Nb2AlC MAX phase
functional: r2SCAN
calculated band gap: 0.00 eV
measured: band gap = 0 eV (a metal, no gap)

Cr4RhPt (F-43m)
functional: PBEsol
calculated band gap: 0.00 eV

BiCrCl6 (No. 5), 120° spin spiral
functional: HSE06
calculated band gap: 3.45 eV

C16H4F10N4 (No. 2), P = 1 GPa
functional: r²SCAN+D3(BJ)
calculated band gap: 2.21 eV

Hf3PtS8 (No. 164)
functional: r²SCAN+D3(BJ)
calculated band gap: 1.06 eV

Ge2S3Te, nanosheet
functional: LDA
calculated band gap: 0.00 eV

KPrS2 (R-3m)
functional: HSE06
calculated band gap: 0.00 eV

CaIn3 (No. 221)
functional: MS2
calculated band gap: 0.00 eV